First-principles data

Formula, Space group, System, Method, Remark, Highest Γ-point phonon frequency [cm⁻¹], expt.
HgPdSc4, P4/mmm, -, SevenNet-l3i5 (machine-learned potential), without LO-TO splitting, 183, -
Ag2V, P6/mmm, -, PBEsol, not the ground state; doubtful; without LO-TO splitting, 212, -
ZnHgCd2Se4, Cm, "+1.6% (001) biaxial strain, out-of-plane dimension fixed", Stillinger-Weber (force field), without LO-TO splitting, 294, -
ZnHg2Se3, P3m1, at 8 GPa, SOGGA, without LO-TO splitting, 254, -
BeTe, P42/mnm, -, PBEsol, without LO-TO splitting, 510, "BeTe (F-43m): highest zone-centre phonon = 461 cm⁻¹ (film, Raman scattering)"
1T-HfSe2, P-3m1, at 1 GPa, optB88-vdW, without LO-TO splitting, 224, -
FeAlSr6O2, Fm-3m, uniaxial strain ε = -1.5% along [111], PBEsol, without LO-TO splitting, 307, -
CuTa2, I4/mmm, -, HSE06, without LO-TO splitting, 200, -
AlAu, Pnma, -, r2SCAN, without LO-TO splitting, 333, -
MoVSSe3, P3m1, -, r2SCAN+D3(BJ), without LO-TO splitting, 435, -
In2PAs, P3m1, -, HSE06, without LO-TO splitting, 333, -
CoMn2Ge, F-43m, -, PET-OMat-S (machine-learned potential), without LO-TO splitting, 257, -
Hg2Pb4Se2TeS3, C2, -, PBEsol, without LO-TO splitting, 235, -
MnCo, Pmma, -0.5% biaxial strain in the (001) plane, MEAM (force field), without LO-TO splitting, 259, -
AuCuIn2Te4, I-4, -, r2SCAN, without LO-TO splitting, 171, -
O1-NiO2, -, uniaxial strain ε = +1.6% along [1-100], HSE06+D3, without LO-TO splitting, 703, -
Zn3CdS4, Amm2, "biaxial ε∥ = -1.6%, (001) plane", PBEsol, without LO-TO splitting, 337, -
Ga5PAs3Sb, R3m, -, GFN1-xTB (tight binding), without LO-TO splitting, 313, -
Mo5NbW2, C2/m, -, PBEsol, without LO-TO splitting, 282, -
Pt2FeMg, P4/mmm, "biaxial ε∥ = +0.5%, (001) plane", r2SCAN, without LO-TO splitting, 306, -
Cu2YMg, Fm-3m, -, HISS, without LO-TO splitting, 231, -
L12 TaCo3, Pm-3m, "+2.4% biaxial strain in the (111) plane, other dimensions held", PBEsol, without LO-TO splitting, 249, -
SnYCsCl6, P312, "-2.25% (0001) biaxial strain, out-of-plane dimension fixed", r2SCAN, without LO-TO splitting, 259, -
NbTa7, P4/mmm, -, r2SCAN, without LO-TO splitting, 194, -